First-principles data

Q: What does vdW-DF3-opt2 give for NaCrSi<sub>2</sub>O<sub>6</sub> [No. 15]?
A: The Cr spin moment is 2.34 Bohr magnetons.
In experiments on it, the ordered moment is 2.3 μB (for Cr).

Task: estimate the rVV10 result for CrP<sub>4</sub> [No. 15].
Answer: Cr spin moment 0.54 Bohr magnetons

Task: estimate the HSE06 hybrid DFT result for cubic CrN.
Answer: Cr spin moment 2.43 Bohr magnetons
In the lab, it shows an ordered moment of 2.4 μB (for Cr, in the orthorhombic phase below the Néel point, by neutron diffraction).

Task: estimate the vdW-DF2 result for Cr<sub>5</sub>B<sub>3</sub> [No. 140].
Answer: Cr spin moment 0.00 Bohr magnetons

Q: What does r2SCAN0 give for spinel CdCr2O4 [Fd-3m]?
A: The Cr spin moment is 2.51 Bohr magnetons.

Q: What does MS2 give for Cr7C3 [Pnma]?
A: The Cr spin moment is 0.53 Bohr magnetons.

Q: What does r2SCAN+rVV10 give for A15 Cr<sub>3</sub>Ir?
A: The Cr spin moment is 1.96 Bohr magnetons.

Task: estimate the r2SCAN+D3 result for CrF<sub>3</sub> [No. 167] (remark: D3 may have made this false).
Answer: Cr spin moment 2.38 Bohr magnetons
When it is measured, the ordered moment is 3 μB (for Cr, 4.2 K).

Q: What does RPBE give for α-ZrCr<sub>2</sub>?
A: The Cr spin moment is 0.00 Bohr magnetons.

Task: estimate the SCAN result for Cr<sub>5</sub>Ge<sub>3</sub> [No. 140].
Answer: Cr spin moment 2.90 Bohr magnetons

Q: What does OFR2 give for Cr [No. 229]?
A: The Cr spin moment is 1.44 Bohr magnetons.
Measurements on it find an ordered moment of 0.4 μB (for Cr, bulk).

Task: estimate the SCAN result for spinel CdCr2Se4 [Fd-3m].
Answer: Cr spin moment 2.87 Bohr magnetons